Calculated properties

Compound  Space group  System  Theory  Remark  Result  observed
AlBN₂  R3m, No. 160  +0.75% shear strain between [1-100] and [0001]  SevenNet-0 (machine-learned potential)  -  energy relative to the unstrained cell 0.141 meV/atom; shear stress 0.723 GPa  -
Cd₂GeSn₃Se₆  C2/m, No. 12  -  mTASK  -  density of states within about 0.4 eV of the Fermi level 0.102 states/eV per atom  -
Pd₂NiTi  P4/mmm, No. 123  -  r2SCAN+rVV10  -  density of states within about 0.4 eV of the Fermi level 0.742 states/eV per atom; energy of mixing from TiNi3 and TiPd3 in the Pm-3m structure 40.09 meV/atom  -
wurtzite InAs  -  +0.8% uniaxial strain along [0001]  PET-MAD-S 1.6+D3(BJ) (machine-learned potential)  -  lowest optical phonon at the zone centre (negative if imaginary) 48.21 cm⁻¹  -
VGeP  I4mm, No. 107  -  DFT (LDA)  -  volume 12.9 Å³/atom  -
PdW₄Si₅  P4/mmm, No. 123  -  MS-B86bl  -  density of states within about 0.2 eV of the Fermi level 0.682 states/eV per atom  -
TiTa₃N₂  P3m1, No. 156  -  HSEsol+SOC  -  density of states within about 0.2 eV of the Fermi level 0.334 states/eV per atom  -
TiTe₂  P6₃mc, No. 186  -  N12-SX  -  theoretical band gap 0.00 eV  TiTe2 (P-3m1): band gap = 0 eV (metallic, no gap)
GaInZn₄Au₂La₂  C222, No. 21  -  optB86b-vdW  -  density of states within about 0.4 eV of the Fermi level 0.625 states/eV per atom  -
Sn₄Cu₂Ni  C2/m, No. 12  -  PET-OMat-S (machine-learned potential)  without LO-TO splitting  highest zone-center phonon 219 cm-1  -
Ta2Nb2CN  P3m1  -1% biaxial strain in the (0001) plane  DFT-r2SCAN  -  lattice constant a 3.085 Å; lattice constant c 9.869 Å; density 11.71 g/cm³; mean distance to the nearest neighbour 2.173 Å; shortest distance from Ta to its first shell of neighbours 2.157 Å; longest distance from Ta to its first shell of neighbours 2.175 Å  -
AlIn₃P₂Sb₂  P3m1, No. 156  -  r2SCAN+SOC  -  formation energy -0.27 eV/atom  -
D022 Ni₃V  -  -  AM05  -  density of states within about 0.2 eV of the Fermi level 0.638 states/eV per atom; mean Fermi velocity 2.780 10⁵ m/s  -
ZnRh₂Mo  I4/mmm, No. 139  -  DFT-PBEsol  -  volume 13.8 Å³/atom  -
AlIn₃ScN₅  R3m, No. 160  +3% uniaxial strain along [1-100]  DFT-r2SCAN  -  energy relative to the unstrained cell 6.506 meV/atom; uniaxial stress, positive in tension 4.923 GPa  -
In₂ScAg₃Te₆  C2, No. 5  -  r2SCAN+D3(BJ)  -  lowest optical phonon at the zone centre (negative if imaginary) 26.63 cm⁻¹  -